Simulation summary

When K3Ca2BiO6 [C2/m, #12] is calculated with HSE, the calculated smallest valence-to-conduction band separation at the same k-point is 3.47 eV and the calculated SOC-corrected band gap is 3.37 eV. We ran r2SCAN+rVV10 on MgZnTeS [R3m] and found that its max. principal κ_L (300 K, BTE, r2SCAN) is 17.49 W/(m K). When GdCo4B [P6/mmm] is calculated with r²SCAN, the net magnetization is 0.42 μB per atom. In the lab, it shows a saturation moment per atom of 0.5417 μB (polycrystal, magnetization). When a (30-31)-oriented Fe3AlSi2 surface [P6/mmm, #191] is calculated with r²SCAN, the E_vac − E_F is 4.39 eV. We ran r2SCAN, without spin-orbit coupling, over all directions on CsBr3 [Pnma, #62] and found that its m_e* is 13.74 m_0. When Sr3WO6 [P2_1/c, #14] is calculated with r²SCAN, the net magnetization is 0.00 μB per atom. We ran Boltzmann equation in the hybrid HSE06 on zircon-type GdVO4 (remark: without scattering by spins) and found that its ratio of the largest to the smallest principal lattice thermal conductivity at 300 K calculated with the HSE06 hybrid functional is 1.26, its HSE06 lattice thermal conductivity along the least conductive direction at 300 K is 7.07 W/(m K) and its mean phonon thermal conductivity at 300 K from Boltzmann transport with the HSE06 hybrid functional is 7.70 W/(m K). Experiment gives it a thermal conductivity of 12.3 W/(m K) (zircon, single crystal, along c, 300 K, undoped). When LiSmMo2O8 [P2/c] is calculated with r²SCAN, the max. principal κ_L (300 K, BTE, r2SCAN) is 1.48 W/(m K). We ran G0W0 with spin-orbit coupling on OsAsP [P2/m, #10] and found that its calculated band-gap energy is 1.02 eV. When Rb3Tl7Bi4 [C2/m, #12] is calculated with r2SCAN+rVV10, the modulus of rigidity is 9 GPa and the Young's modulus (Y) is 24 GPa. We ran HSE on rhombohedral LaAlO3 [R-3c] and found that its largest eigenvalue of the κ_l tensor at 300 K (HSE06 + BTE) is 10.80 W/(m K). We ran Boltzmann equation in r2SCAN+U+rVV10, with Zr's mass set to 178.5 on ZrVCl6 [P-31c, #163] (temperature: 300, mass of: Zr, mass: 178.5) (remark: without scattering by spins) and found that its directionally averaged κ_L at 300 K from the r2SCAN+U phonon BTE with one element's mass altered is 1.86 W/(m K), its κ_L along the highest-κ_L direction with one element's mass modified (BTE, r²SCAN+U, 300 K) is 2.46 W/(m K), its lattice thermal conductivity along the least conductive direction at 300 K (BTE, r2SCAN+U, atomic mass of one element modified) is 0.66 W/(m K), its lattice thermal conductivity anisotropy ratio κ_max/κ_min at 300 K (BTE, r2SCAN+U, one element's mass changed) is 3.75, its isotopically pure κ_lat at 300 K (orientational average, phonon BTE, r²SCAN+U, mass substitution on one element) is 1.89 W/(m K) and its κ_L along a at 300 K (r2SCAN+U BTE, one element's mass changed) is 2.46 W/(m K). When Hf2Bi [C2/m, #12] is calculated with r2SCAN+rVV10, the V/N is 23.2 Å^3/atom. We ran HSE on Ca3In2O6 [Pmc21] and found that its V/N is 13.3 Å^3/atom. When Hf2ZrC3 [P-3m1, #164] is calculated with the Boltzmann equation for a metal (r2SCAN, scaled by Ziman's formula, with PBEsol's spin-orbit correction), the resistivity due to phonon scattering at 77 K, calculated with Ziman's formula is 0.98 μΩ·cm. When BiMnAlO5 [Pbam, #55] (gap: HSE06, wavelength: 589, thickness: 500) is calculated with r2SCAN+U with independent particles and HSE06's gap, at long wavelengths, the static refractive index in the independent-particle approximation is 2.37 and the independent-particle birefringence Δn in the long-wavelength limit is 0.077. We ran r²SCAN on the (100) surface of zinc-blende InP [F-43m] and found that its surface energy per unit area is 0.96 J m-2. Experiment gives InP (F-43m) a surface energy of 0.86 J/m² ((110) face, fracture surface energy). When Sr3Si2As4 [C2/c, #15] is calculated with r²SCAN, the r2SCAN electronic dielectric constant is 8.43. When Bi4GeS4 [P-3m1, #164] is calculated with r2SCAN+D4, the modulus of rigidity is 16 GPa and the Young's modulus (Y) is 42 GPa. When Ni5Zn2Sb [I4/mmm, #139] is calculated with r²SCAN, the V/N is 12.1 Å^3/atom. We ran Boltzmann equation in r2SCAN+U on Ni2Mn3O8 [R-3m] (temperature: 300) (remark: without scattering by spins) and found that its average lattice thermal conductivity at 300 K (r2SCAN+U) is 18.73 W/(m K), its smallest principal value of the lattice thermal conductivity tensor at 300 K from the Boltzmann transport equation with r²SCAN+U is 9.06 W/(m K) and its κ_lat anisotropy ratio (max/min) at 300 K from BTE calculations using r2SCAN with a Hubbard U correction is 2.60. When Mg6SiO8 [Fm-3m] is calculated with HSE, the calculated smallest valence-to-conduction band separation at the same k-point is 6.87 eV, the density is 3.50 g/cc and the ΔE vs. competing phases is 39 meV/atom. We ran r²SCAN on Nb2AuAl3 [P63/mmc] and found that its rms electron velocity at the Fermi level is 3.82 10⁵ m/s, its plasma energy along the a direction is 1.95 eV, its intraband plasma frequency for b-axis polarisation is 1.95 eV and its unscreened plasma frequency along c is 3.44 eV. When SrV4O9 [P4/n] (temperature: 600, mass of: Sr, mass: 300.0) is calculated with Boltzmann equation in r2SCAN+U, with Sr's mass set to 300, the average frequency-normalised phonon broadening at 600 K from Boltzmann transport in r2SCAN+U with a modified mass for one element is 3.02 %, the relative coherence contribution to the lattice thermal conductivity at 600 K (BTE, r2SCAN+U, mass of one element modified) is 21.69 %, the 4ph share of the total scattering rate of heat-carrying phonons at 600 K (r2SCAN+U phonon BTE, mass substitution on one element) is 11.5 % and the mean free path Λ_50 at which the normalised cumulative κ_lat reaches 0.5 (r²SCAN+U BTE, one element's mass modified, T = 600 K) is 20.5 nm.